First-principles data

We ran GGA-PBEsol on Sr<sub>2</sub>RuNbO<sub>6</sub> (P4/mmm) and found that its electronic density of states near the Fermi level (within about 0.2 eV) is 0.308 states/eV per atom, its spin polarization P close to the Fermi level is -19.42 % and its maximum local spin moment is 0.717 μB. When GeSiO<sub>4</sub> (Cmmm) is calculated with r²SCAN, the calculated E<sub>g</sub> is 3.83 eV. When metatelluric acid (P2<sub>1</sub>2<sub>1</sub>2<sub>1</sub>) is calculated with r2SCAN+D3(BJ), the cell parameter a is 4.646 Å, the length of lattice vector b is 7.692 Å, the lattice constant c is 8.579 Å, the calculated density is 4.194 g/cm^3, the average nearest-neighbor distance ⟨d<sub>NN</sub>⟩ is 1.325 Å and the min. H–1NN distance is 0.986 Å. When an ultrathin sheet of tin telluride is calculated with GGA-PBE (remark: without LO-TO splitting), the ω<sub>max</sub>(Γ) is 154 cm-1. In experiments on MnCoP (Pnma), a = 5.96, b = 3.49, c = 6.717 Å (diffraction, on the paper's own axes). When MnCoP (Pnma) (ε<sub>biax</sub> = -1.5% in the (100) plane) is calculated with GGA-PBEsol, the cell parameter a is 5.857 Å, the length of lattice vector b is 3.361 Å, the lattice constant c is 6.493 Å, the calculated density is 7.526 g/cm^3, the average nearest-neighbor distance ⟨d<sub>NN</sub>⟩ is 2.210 Å and the min. P–1NN distance is 2.133 Å. We ran PET-OMat-S (machine-learned potential) on BaSr<sub>2</sub>Ti<sub>3</sub>O<sub>9</sub> (P4/mmm) (ε<sub>biax</sub> = -0.8% in the (001) plane) and found that its total energy per atom referenced to zero strain is 1.715 meV per atom and its average in-plane stress (tensile positive) is -2.784 GPa. We ran PET-MAD-S 1.6 (machine-learned potential) on W<sub>3</sub>Mo<sub>5</sub> (C2/m) and found that its E<sub>f</sub> is 0.00 eV per atom. When Ti<sub>2</sub>Mo<sub>2</sub>SeTe<sub>7</sub> (P3m1) (ε<sub>biax</sub> = -0.8% in the (0001) plane) is calculated with rev-vdW-DF2, the out-of-plane strain ε<sub>⊥</sub> for the (0001) orientation is 0.850 %. We ran rev-vdW-DF2 on FePTe<sub>3</sub> (R-3) and found that its calculated density is 6.699 g/cm^3, its average nearest-neighbor distance ⟨d<sub>NN</sub>⟩ is 2.475 Å, its cell parameter a is 6.826 Å, its lattice constant c is 17.31 Å and its average of the 6 shortest interatomic distances from the Fe site is 2.562 Å. We ran GGA-PBE on KLi<sub>2</sub>AuO<sub>2</sub> (Imm2) (remark: doubtful) and found that its m<sub>h</sub>* (harmonic average over directions) is 2.014 mₑ. We ran GGA-PBEsol on SnTiO2 (R-3m) and found that its calculated density is 4.957 g/cm^3, its average nearest-neighbor distance ⟨d<sub>NN</sub>⟩ is 2.238 Å, its cell parameter a is 3.005 Å, its lattice constant c is 25.52 Å and its average of the 3 shortest interatomic distances from the O site is 1.983 Å. We ran GGA-PBEsol on Co2HfSi2 (I4/mmm) and found that its electronic density of states near the Fermi level (within about 0.2 eV) is 0.493 states/eV per atom. We ran AM05 on rock-salt barium sulfide (Fm-3m) (+1% uniaxial deformation along [110]) and found that its total energy per atom referenced to zero strain is 0.583 meV per atom and its uniaxial tensile stress (negative in compression) is 0.577 GPa. We ran GGA-PBEsol on InBiTe (P3m1) (on the lattice of InBiSe) and found that its calculated E<sub>g</sub> is 0.00 eV. When Ti<sub>2</sub>Ta<sub>3</sub>Nb<sub>3</sub>C<sub>4</sub> (P3m1) (-1.5% [0001] uniaxial strain, lateral dimensions fixed) is calculated with SCAN, the electronic density of states near the Fermi level (within about 0.4 eV) is 0.511 states/eV per atom. When SnSi<sub>9</sub> (I-4) is calculated with PET-OMat-S (machine-learned potential), the cell volume per atom is 21.6 Å³/atom. When InGa2PAs2 (P3m1) (+3% uniaxial strain along [11-20], other dimensions held) is calculated with HSE06 (remark: doubtful: the step to a band edge, which was taken from another method's bands, may not hold here), the calculated minimum direct band gap is 0.286 eV. We ran GGA-PBEsol on LaH2F (P6/mmm) (+1.6% uniaxial strain along [11-20]) and found that its frequency of the lowest Γ-point optical mode (negative values denote imaginary frequencies) is 47.10 cm-1. We ran GGA-PBE on Pb5SSe4 (I4/mmm) and found that its frequency of the lowest Γ-point optical mode (negative values denote imaginary frequencies) is -34.32 cm-1. When KLi<sub>6</sub>BiO<sub>6</sub> (R-3m) is calculated with GGA-PBE, the static ε<sub>r</sub> is 10.8. When ScMn<sub>6</sub>Ge<sub>6</sub> (P6/mmm) is calculated with GGA-PBE, the net magnetic moment μ is 0.89 μB per atom. When Tb2NiO4 (Cmce) is calculated with PBE+U, the cell parameter a is 5.319 Å, the length of lattice vector b is 11.66 Å and the lattice constant c is 5.641 Å. We ran GGA-PBE on SiC (Cm) and found that its average of the 4 shortest interatomic distances from the C site is 1.769 Å. When niobium dioxide (I4<sub>1</sub>/amd) (ε<sub>biax</sub> = -1.5% in the (001) plane) is calculated with GGA-PBE, the electronic density of states near the Fermi level (within about 0.2 eV) is 0.233 states/eV per atom, the total energy per atom referenced to zero strain is 11.96 meV per atom and the average in-plane stress (tensile positive) is -11.07 GPa. We ran LDA on W<sub>3</sub>TiSi<sub>5</sub> (Cm) and found that its E<sub>f</sub> is -0.36 eV per atom. When BNbC<sub>2</sub> (P3m1) is calculated with PET-OMat-S (machine-learned potential), the cell volume per atom is 10.4 Å³/atom. We ran SevenNet-l3i5 (machine-learned potential) on Cd4ZnSeS4 (Cm) (-1.2% uniaxial strain along [010]) and found that its cell volume per atom is 25.4 Å³/atom. When BAl<sub>7</sub>N<sub>8</sub> (P3m1) is calculated with HSE06@PBE, the calculated E<sub>g</sub> is 5.40 eV. When lanthanum yttrium oxide (Pnma) is calculated with LDA, the cell volume per atom is 14.6 Å³/atom. When an ultrathin sheet of gallium selenide is calculated with HSE06@PBE, the calculated minimum direct band gap is 3.106 eV. When Mg<sub>2</sub>Zn<sub>5</sub>O<sub>7</sub> (R3m) is calculated with rigid-ion Morse (force field), the cell volume per atom is 11.8 Å³/atom. We ran GGA-PBE on Sr<sub>2</sub>ZrHfO<sub>6</sub> (P4/mmm) and found that its calculated E<sub>g</sub> is 3.49 eV.